Computed values

Compound & Space group & Case & Method & Volume [Å³/atom] & experiment \\
\hline
zinc blende tantalum monocarbide & - & - & HSE & 13.8 & TaC (Fm-3m): volume = 11.04 Å³/atom (diffraction) \\
L10 IrNb & - & - & PET-OMat-S (machine-learned potential) & 16.2 & volume = 15.68 Å³/atom (diffraction) \\
monoclinic FeGaI$_6$ & Cm & at 0.5 GPa & r²SCAN+D3(BJ) & 41.1 & - \\
orthorhombic C$_2$Ge$_5$Sn & Pmm2 & - & PET-OMat-S (machine-learned potential) & 18.6 & - \\